Calculated properties

GGA-PBEsol predicts that the neutral Vac_P defect (site 1 of 2) in In₆NP₂As₃ (P1) (24-atom simulation cell, with respect to the elemental phases) has a formation energy of 1.58 eV.

DSH predicts that HgMgZn₂Te₄ (Pm) has a computed band gap of 1.90 eV.

EAM (force field) gives NiPt₇Al₄ (Pm) (remark: doubtful: it relaxed to a cell whose proportions differ from the given one's by over 8%) a volume of 14.7 Å³ per atom.

PET-OMAD-S (machine-learned potential) predicts that YTi₂S₄I (P4/mmm) (remark: without LO-TO splitting) has a highest zone-center phonon frequency of 383 cm⁻¹.

GGA-PBEsol gives Br substituting for S (site 2 of 4) in Cu2ZnSiS4 (Pc) (1 in 16) a net spin moment of the cell of 1 μB and a largest spin moment on one atom of 0.237 μB.

LDA (VWN) gives CrIr (101) (P4/mmm) (film 10.7 angstroms in thickness) a density of states within about 0.2 eV of the Fermi level of 1.187 states/eV per atom and a largest spin moment on one atom of 0.003 μB.

DFT-LDA predicts that marcasite-type nickel diselenide (remark: doubtful: it includes the strain energy of another functional's geometry) has a formation energy of -0.24 eV per atom. Measurements on NiSe2 (Pa-3) find a formation enthalpy of -108.78 kJ/mol.

r2SCAN meta-GGA predicts that CsRbPb₂Bi₂ (010) (Imm2) (film 10.5 angstroms in thickness) has a computed smallest direct gap of 0.554 eV.

r2SCAN meta-GGA gives the neutral Seᵢ defect in ordered PbS₀.₂₅Se₀.₇₅ (P4/mmm) (32-atom supercell) a largest shift of a host atom of 1.147 Å.

r2SCAN meta-GGA predicts that Ca₃RhCu (P2₁/m) has a lattice constant a of 7.754 Å, a lattice constant b of 4.256 Å, a lattice constant c of 8.147 Å, a density of 3.856 g/cm³, a mean distance to the nearest neighbour of 2.828 Å and a β of the conventional cell of 113.3 °.

r2SCAN meta-GGA predicts that KRuTeO6 (P312) (remark: not the ground state) has a largest spin moment on one atom of 1.740 μB.

GGA-PBEsol gives Sb₂Te₂SeS (P1̄) a bulk modulus of 22 GPa.

LAK gives Ti₂MoBi (P4/mmm) a density of states within about 0.4 eV of the Fermi level of 0.644 states/eV per atom.

r2SCAN meta-GGA gives In₄Ta₃NbO₁₆ (C2) a volume of 12.2 Å³ per atom.

DFT-LDA gives Zr2N2Te (P-3m1) a density of states within about 0.4 eV of the Fermi level of 0.134 states/eV per atom.

GGA-PBEsol gives VIr₃In₂ (101) (P4/mmm) (film 11.2 angstroms in thickness) a surface energy of 2.04 J/m².

vdW-DF-cx predicts that rock-salt indium(II) selenide (001) (Fm3̄m) (film 8.7 angstroms in thickness) has a work function of 4.47 eV. In experiments on InSe (R3m), the work function is 4.5 eV ((001) face, XPS secondary-electron cutoff).

HSE12s predicts that the P_S defect (next to 1 Co and 3 Cr) in Cr₄CoGaS₈ (F4̄3m) (1 out of 32) has a largest spin moment on one atom of 3.226 μB.

r2SCAN meta-GGA gives the Zn_Cd defect (site 4 of 4) in Cd₄Hg₂Se₅Te (P3m1) (1 out of 16) a computed gap between filled and empty levels of 0.018 eV.

DFT-LDA predicts that CuAlSSe (010) (Cc) (film 15.3 angstroms in thickness) has an electron affinity of 4.05 eV.

r2SCAN meta-GGA predicts that MgInAl (100) (P4/nmm) (film 7.7 angstroms in thickness) has a work function of 3.84 eV.

GGA-PBEsol gives the (110) surface of CaPtH4 (Immm) (12.0 Å film) a surface energy of 0.37 J/m².

r2SCAN meta-GGA gives a neutral Ge vacancy (next to 5 Ge, 3 Mo and 2 W) in WMoGe4 (Cmmm) (36-atom cell) a mean outward shift of the defect site's first shell of neighbours of -0.049 Å and a largest shift of a host atom of 0.271 Å.

r2SCAN meta-GGA gives Zn substituting for Cu (next to 4 Cu, 4 Mg and 4 Pd) in Mg2Pd3Cu3 (Pmmm) (1 in 12) a lattice constant a of 3.896 Å, a lattice constant b of 4.018 Å, a lattice constant c of 7.156 Å, a mean distance from the doped site to its 12 nearest neighbours of 2.726 Å and a change in volume per atom of 0.484 %.

PBEsol+U gives a neutral Bi vacancy (site 2 of 2) in ZnBi2MnO6 (R3) (30-atom cell) a net spin moment of the cell of 6.002 μB and a largest spin moment on one atom of 3.053 μB.

EAM (force field) predicts that Fe2CoPt2Ni (P4mm) has a volume of 12.2 Å³ per atom.

BEEF-vdW gives Zn₃Se₂Te (P6₃mc) a shear modulus (Hill average) of 23.33 GPa, a Young's modulus (Hill average) of 60.17 GPa, an elastic constant C11 of 80.51 GPa and an elastic constant C12 of 34.79 GPa.

r2SCAN meta-GGA predicts that the neutral Seᵢ defect in Na₂CdSiSe₄ (I4̄2m) (32-atom supercell) has a largest shift of a host atom of 0.704 Å.

r2SCAN+SOC gives Hf₂IrSi₂ (Immm) a density of states within about 0.2 eV of the Fermi level of 0.493 states/eV per atom.

MACE-MPA-0+D3(BJ) (machine-learned potential) gives a two-dimensional (2D) nanosheet of HfZrS₃Se (C2/m) (1 ML) a cleavage energy of 0.45 J/m².

HSE06 hybrid DFT predicts that the neutral Vac_Zr defect (site 2 of 2) in ordered Zr₁.₅Ti₁.₅Au (Pmm2) (32-atom simulation cell, with respect to the elemental phases) (remark: doubtful: it includes the strain energy of another functional's geometry) has a formation energy of 2.04 eV.

r2SCAN meta-GGA gives Cu₂InAlSe₄ (I4̄2m) a computed band gap of 0.47 eV.